DFT results

tetragonal Hg₂Cd₅S₇ (I4̄m2) was studied in LDA, where its average electron effective mass equals 0.07 mₑ.

When Bi2S3 (Pnma) is measured, the electron mass is 0.76 m_e (polycrystal, 3.4e+19 carriers per cm³, 295 K). Within r2SCAN+D3(BJ), bismuthinite (Bi₂S₃) (-3% [001] uniaxial strain, lateral dimensions fixed) is found to have an average electron effective mass of 0.59 mₑ.